First-principles data

Task: estimate the r²SCAN+U result for manganese fluoride (MnF₄) in Pna2₁, No. 33.
Answer: maximum atomic magnetic moment μ_max 2.35 μ_B, saturation magnetisation μ_0M_s 0.00 T and ferromagnetic stabilization energy relative to the lowest competing magnetic order -4 meV per magnetic atom

Q: What does r2SCAN meta-GGA give for C15 CaPd₂?
A: The solar absorptance αs (flat surface) is 40 %, the −ε1/ε2 at 633 nm is 0.62, the reflectivity R(λ = 633 nm) is 64 % and the visible light transmittance of a film 10 nm thick is 32 %.

Task: estimate the strained cells' stresses (r²SCAN+rVV10) result for sodium beryllium nitride (NaBeN) in P4/nmm, No. 129 (temperature: 300, carriers: electrons, doping: 19).
Answer: longitudinal elastic modulus (AMSET input) 175 GPa

Q: What does r2SCAN meta-GGA give for SbS₃F₅ in C2, No. 5?
A: The computed smallest direct gap is 0.74 eV.

Q: What does phonons alone in PBEsol, at 300 K give for CaCd2 in Imma?
A: The electron mean free path at room temperature is 7.5 nm.

Task: estimate the r²SCAN+rVV10 result for Bi2SiTe4 in R-3m.
Answer: net magnetic moment μ 0.0 μB/atom

Task: estimate the r2SCAN meta-GGA result for Na₂MgSiO₄ in Pc, No. 7.
Answer: theoretical density 2.68 g/cc, formation energy with respect to competing phases -9 meV per atom and atomization energy per atom 5.16 eV atom⁻¹

Q: What does r²SCAN+rVV10 give for potassium titanium oxide (K₂TiO₃) in Cmcm, No. 63 (remark: without LO-TO splitting)?
A: The highest optical phonon frequency at Γ is 822 cm-1.

Experimentally, PbI2 (P-3m1) has a static permittivity of 20.8 (at 0.5 to 1 MHz).
Task: estimate the r²SCAN+rVV10 result for PbI2 in C2/m.
Answer: total (electronic + ionic) dielectric constant 27

In experiments on TlInSe2 (I4/mcm), the band gap is 1.12 eV (thermal gap from electrical transport).
Task: estimate the HSE06+D3 result for thallium indium selenide (TlInSe₂) in I4/mcm, No. 140.
Answer: computed electronic band gap 0.9 eV

Q: What does r²SCAN, from the optical spectrum give for Rb3Cl2 in R-3m?
A: The conduction-electron plasma energy is 1.93 eV.

Task: estimate the r²SCAN+rVV10 result for CaGeP₂S₆ in Pc, No. 7.
Answer: theoretical density 2.80 g/cc, formation energy with respect to competing phases 30 meV per atom and atomization energy per atom 3.94 eV atom⁻¹

Task: estimate the PBEsol, Reuss's bound at 300 K result for barium tantalum niobium oxide (BaTaNbO₆) in P6₃, No. 173.
Answer: Reuss-averaged bulk modulus at room temperature (PBEsol) 79.7 GPa

Q: What does r2SCAN meta-GGA give for the Ta-Sn compound Ta₃Sn in Pm3̄n, No. 223?
A: The theoretical density is 14.81 g/cc.

Task: estimate the r²SCAN+rVV10 result for lithium silver telluride (LiAgTe) in P4/nmm, No. 129.
Answer: total (electronic + ionic) dielectric constant 19

Q: What does Boltzmann transport with scattering in proportion to the density of states (r²SCAN's bands fitted to HSE06's, with spin-orbit coupling) give for niobium chloride (NbCl₅) in C2/m, No. 12 (temperature: 300, bands: hse06, doping: 19)?
A: The S (ne = 10¹⁹ cm⁻³, T = 300 K, τ⁻¹ ∝ DOS) is -426 μV K⁻¹ and the Seebeck coefficient α at nh = 10¹⁹ cm⁻³ and T = 300 K with relaxation time τ ∝ 1/DOS is 453 μV K⁻¹.

Task: estimate the r²SCAN+D4 result for ZnIBr in Pmmn, No. 59.
Answer: minimum splitting between the top two valence bands near the VBM 0.00 eV, smallest principal effective mass of holes 0.36 m_0, splitting between the top two valence bands at the VBM 0.13 eV and electron effective mass averaged in the layer plane 0.28 m_0

Q: What does r2SCAN meta-GGA give for praseodymium tantalum oxide (PrTa₃O₉) in Cmmm, No. 65?
A: The ε_inf is 4.76, the min. optical phonon freq. is -77 cm-1, the highest optical phonon frequency for q → 0 including the nonanalytic term is 994 cm-1, the largest principal refractive index is 2.20 and the maximum principal-axis Born charge Z* for Ta is 8.78 e.

Task: estimate the DD-RSH-CAM with spin-orbit coupling result for TlAsO₃ in R3̄, No. 148.
Answer: computed electronic band gap 5.4 eV

Task: estimate the r²SCAN, from the optical spectrum result for As3P in R3m.
Answer: conduction-electron plasma energy 2.42 eV

Q: What does r²SCAN+rVV10 give for lithium bismuth sulfide (Li₃BiS₃) in Pmn2₁, No. 31?
A: The computed electronic band gap is 1.1 eV.

Q: What does r2SCAN meta-GGA give for the Li-Pt-Al compound Li₂PtAl in F4̄3m, No. 216?
A: The unscreened plasma frequency ωp from the r²SCAN functional is 7.56 eV, the ρ(300 K) for 8 nm × 8 nm wire from r2SCAN is 20.1 μΩ cm, the r2SCAN electron-phonon resistivity at 77 K in the Ziman approximation is 1.03 μΩ cm, the r2SCAN phonon-limited TCR at room temperature is 0.39 % per K, the Drude momentum relaxation time at room temperature calculated with r²SCAN is 11.8 fs and the ρ_max/ρ_min over crystal directions in r2SCAN is 1.

Q: What does r2SCAN meta-GGA give for Pd6In2B in Fm-3m?
A: The E_form is -0.5 eV atom⁻¹.

Task: estimate the r2SCAN meta-GGA result for Lu(BF₄)F₂ in I4̄, No. 82.
Answer: net magnetic moment μ 0.0 μB/atom